Simulation summary

Within GGA-PBEsol, CaSnTeO6 in No. 149 is found to have a bulk modulus of 102 GPa.

Within GGA-PBEsol, Ca2GeTe4 in No. 11 is found to have a volume of 30.9 Å³/atom.

TiScBr6 in No. 148 (same cell size and shape as TiGaBr6) was studied in r²SCAN, where its spin polarisation near the Fermi level equals 100 % and its largest spin moment on one atom equals 0.923 μB.

Within r²SCAN, WMoRuCu in Pmm2 (at 10 GPa) is found to have a volume of 13.7 Å³/atom.

Within r²SCAN, wurtzite CdTe ((10-10)-plane biaxial strain: -1.6%) is found to have a computed smallest direct gap of 1.220 eV. Experimentally, CdTe (wurtzite, P63mc) has a band gap of 1.53 eV (nanostructure, micro-photoluminescence).

Within revTPSS, KTlCdSnSe4 in No. 23 is found to have a computed band gap of 1.93 eV.

ZnMoF6 in No. 148 was studied in HSE, where its computed band gap equals 2.29 eV.

TiW2Mo4Al in No. 160 was studied in GGA-PBEsol, where its volume equals 15.3 Å³/atom.